First-principles data

Si2CGe (P3m1), (11-20) surface, 3.4 Å film by PBE → computed smallest direct gap 0.568 eV
O5Ta2 (Cmmm, No. 65), (010) surface plane, 19.5 Å film by HSE06@PBE → computed smallest direct gap 3.857 eV [experimental value: bulk O5Ta2 (Amm2): band gap 4.0 eV (powder, diffuse reflectance)]
HfSe4Sn (C2/m, No. 12), two-dimensional structure, 2 layers by PBE+D3(BJ) → computed smallest direct gap 0.900 eV
F4LaRb (R-3m, No. 166), (11-20) surface plane, 6.2 Å film by PBEsol+D3(BJ) → computed smallest direct gap 5.979 eV
GaSb, slab model of the (10-10) surface, about 11 Å thick, with As for the outermost Sb by HSE06@PBE → computed smallest direct gap 1.105 eV
rutile O2Ti (P4_2/mnm, No. 136) by HSE06 → computed smallest direct gap 3.265 eV [experimental value: smallest direct gap 3.2 eV (rutile)]
PbSnTe2 (R-3m, No. 166), (11-20) surface plane, 9.2 Å film by HSE06 → computed smallest direct gap 1.214 eV
BN (P-6m2, No. 187), two-dimensional structure, 2 layers by HSE06@PBE → computed smallest direct gap 5.925 eV [experimental value: BN (hexagonal (layered), P63/mmc): smallest direct gap 6.42 eV (film, 300 K, photocurrent excitation spectroscopy)]
As3GaIn2 (P3m1, No. 156), (11-20) surface plane, 8.6 Å film by HSE06 → computed smallest direct gap 1.494 eV
YAlInN3 (P3m1), (11-20) surface, 4.8 Å film by r2SCAN0 → computed smallest direct gap 1.830 eV
Cl2GeP2Zn2 (C2, No. 5) by revPBE+D3(BJ) → computed smallest direct gap 0.467 eV
Au2O3 (Fdd2, No. 43) by PBE → computed smallest direct gap 1.219 eV
Ag2F5Na3 (Immm, No. 71), (010) surface plane, 9.7 Å film by HSE06@PBE → computed smallest direct gap 3.408 eV
GeO4Si (C2, No. 5) by PBE → computed smallest direct gap 4.332 eV
C2Mg (I4/mmm, No. 139), (001) surface plane, 14.1 Å film by r²SCAN → computed smallest direct gap 2.731 eV
HfZrO4 (P21), (100) surface, 10.1 Å film by HSE06@PBE → computed smallest direct gap 5.268 eV
hexagonal La2O3, (0001) surface plane, 6.0 Å film by HSE06@PBE → computed smallest direct gap 5.523 eV [experimental value: La2O3 (C-form, Ia-3): optical gap 5.6 eV (film, onset of strong absorption, UV absorption edge)]
trigonal Te (P3121) by PBE → computed smallest direct gap 0.188 eV [experimental value: band gap 0.34 eV (crystalline Te)]
AlAsInP (R3m, No. 160), (11-20) surface plane, 4.1 Å film by PBEsol → computed smallest direct gap 1.951 eV
α-MoO3 (Pnma), sheet, 1 layer by vdW-DF2 → computed smallest direct gap 2.460 eV [experimental value: MoO3 (orthorhombic alpha-MoO3, Pnma): smallest direct gap 3.2 eV (nanostructure, diffuse reflectance spectroscopy)]
A-type O3Y2, (11-20) surface plane, 3.6 Å film by HSE06@PBE → computed smallest direct gap 4.559 eV [experimental value: bulk O3Y2 (cubic, Ia-3): band gap 5.6 eV]
AsIn2Sb (P3m1, No. 156), (11-20) surface plane, 6.7 Å film by HSE06 → computed smallest direct gap 1.665 eV [experimental value: InAs0.50Sb0.50 (alloy, zinc blende, F-43m): band gap 0.11 eV (film, 5 K, magneto-infrared transmission)]
CdI2-type I2Mg (P-3m1, No. 164) by HSE06@PBE → computed smallest direct gap 4.699 eV
AlN2Sc (I4_1/amd, No. 141) by PBEsol → computed smallest direct gap 0.934 eV
Sr2N (R-3m), (11-20) surface, 7.6 Å film by r2SCAN+D3(BJ) → computed smallest direct gap 0.180 eV
příbramite (CuSbSe2) (Pnma, No. 62) by HSE06 → computed smallest direct gap 1.315 eV
AlO3Sc (R3c, No. 161), (11-20) surface plane, 7.7 Å film by PBEsol → computed smallest direct gap 3.637 eV
In2AlP3 (Cc), (010) surface, 12.2 Å film by LDA → computed smallest direct gap 1.479 eV
tetragonal HfO2, (100) surface plane, 14.4 Å film by rev-vdW-DF2 → computed smallest direct gap 3.672 eV [experimental value: bulk HfO2 (phase not stated): smallest direct gap 5.9 eV]
beta-CSi, (110) surface plane, 12.4 Å film, hydrogen-capped by HSE06@PBE → computed smallest direct gap 2.770 eV [experimental value: bulk CSi (3C, F-43m): smallest direct gap 6.0 eV (298 K)]
Ga3SeTe2 (Cm, No. 8), two-dimensional structure, 1 layer by PBE0@PBE → computed smallest direct gap 2.863 eV [experimental value: Ga3SeTe2 (alloy, C2/m): band gap 1.78 eV (nanostructure, room-temperature photoluminescence)]
rhombohedral Bi2Se3 (R-3m) by rSCAN → computed smallest direct gap 0.359 eV [experimental value: band gap 0.27 eV (tetradymite, 298 K)]